Benchmark for YSn3 (Pm-3m)

Formation energy: calculated: DFT (LDA) -0.525 eV/atom; optB86b-vdW -0.509 eV/atom; PET-MAD-S 1.6 (machine-learned potential) -0.403 eV/atom | lab: -209.2 kJ/mol, or -0.5421 eV/atom (formation enthalpy, calorimetry)
Lattice constant a: calculated: DFT (LDA) 4.603 Å | lab: 4.667 Å (experimental value quoted from Kawashima et al.)
Debye temperature: calculated: DFT (LDA) 200.5 K; PET-MAD-S 1.6 (machine-learned potential) 134.3 K | lab: 210 K (calorimetric)